Simulation summary

compound & symmetry & case & measured & theory & result \\
\hline
RhBe & Pm-3m & - & - & GGA-PBE & net moment 0.00 μB per atom \\
Sn$_2$Mo$_3$O$_8$ & P3m1 & - & - & r2SCAN+rVV10 & shear modulus 25 GPa; Young's modulus 65 GPa \\
C$_2$H$_5$S$_2$Cl$_9$ & P1 & - & - & r2SCAN+D4 & energy of formation -0.30 eV per atom \\
EuAuSi & P-6m2 & - & - & r²SCAN & largest atomic moment 6.76 μB; magnetisation 0.00 T; size of the spin polarisation at Fermi level 0.0 %; lead of parallel spins over the best other order -2 meV per magnetic atom \\
rhombohedral LaFeO$_3$ & - & element: Fe & - & PBEsol+U+V (U and V by linear response) & largest moment of an atom by PBEsol+U+V 3.88 μB \\
P$_2$BrCl$_7$ & Cm & - & - & r2SCAN+D4 & net moment 0.00 μB per atom \\
DySe & Fm-3m & - & - & GGA-PBE & density 8.41 g/cm³; energy above competing phases -129 meV/atom; states at Fermi level 0.50 per eV per atom \\
wurtzite MgTe & P6$_3$mc & - & volume 33.00 Å³/atom (diffraction) & GGA-PBE & volume 34.5 Å³ per atom \\
Cs$_4$Tl$_3$Fe$_2$F$_{11}$ & I4/mmm & - & - & r2SCAN+U & density 5.91 g/cm³; energy above competing phases 51 meV/atom \\
fcc Sr & - & no spin & Sr (Fm-3m): volume 56.32 Å³/atom (diffraction) & r²SCAN & volume 56.7 Å³ per atom \\
Na$_5$V$_2$N$_2$F$_{10}$ & P-1 & - & - & r2SCAN+U & largest atomic moment 1.67 μB; magnetisation 0.04 T; lead of parallel spins over the best other order -108 meV per magnetic atom \\
RbK2GaBi2 & Ibam & - & - & r2SCAN+rVV10 & density 4.40 g/cm³; energy above competing phases 33 meV/atom; cohesive energy 2.23 eV/atom \\